According to PBE, Nb2Ta3Ru3 (R-3m) (at 3 GPa) has a cell volume per atom of 16.6 Å³/atom.
At the PBEsol level, K4CuAlF8 (C2/m) (-3% biaxial strain in the (001) plane, other dimensions held) shows a mean nearest-neighbour (NN) spacing of 2.085 Å, a distance from potassium to the closest atom in its first coordination shell of 2.413 Å and a largest K–ligand distance in the first coordination shell of 3.328 Å.
According to EAM (force field), Pt2Ni3 (I4/mmm) has a cell volume per atom of 12.3 Å³/atom.
At the rev-vdW-DF2 level, W3TaSe6Te2 (P-6m2) shows a density of states N(E) averaged over approximately E_F ± 0.4 eV of 0.233 states/eV per atom.
At the r²SCAN+SOC level, Au4Al5In3 (P-42m) shows a density of states N(E) averaged over approximately E_F ± 0.4 eV of 0.303 states/eV per atom.
According to mBJ, CoNiF4 (Cmmm) (+3.6% biaxial strain in the (001) plane) has a theoretical electronic band gap of 5.61 eV.
According to PBE, Pd (palladium) (I4/mmm) has a density of states N(E) averaged over approximately E_F ± 0.2 eV of 1.493 states/eV per atom and an average Fermi velocity of 4.203 10⁵ m/s.
According to PBE+D3(BJ), CdMgZn2Se4 (P-42m) (+2.4% biaxial strain in the (110) plane, other dimensions held) has an orientationally averaged effective hole mass (harmonic average) of 0.253 m_e.
At the LDA level, PdZnAl6 (Pmmm) (-3% uniaxial strain along [100]) shows a density of states N(E) averaged over approximately E_F ± 0.2 eV of 0.327 states/eV per atom.
At the SevenNet-l3i5 (machine-learned potential) level, NaLiBi2O6 (R3) shows a heat of formation of -1.17 eV per atom.
At the GFN1-xTB (tight binding) level, Ga6AsN5 (P31m) (+0.8% biaxial strain in the (0001) plane) shows an energy difference ΔE with respect to the unstrained lattice of 1.040 meV atom⁻¹ and a mean in-plane normal stress in the tension-positive convention of 1.429 GPa.
According to HSE06@PBE, β-TaNO (P21/c) (-0.75% uniaxial strain along [100]) has a theoretical min. direct gap of 3.467 eV. Experimentally, unstrained TaNO (P21/c) has a smallest direct gap of 2.67 eV (powder, optical).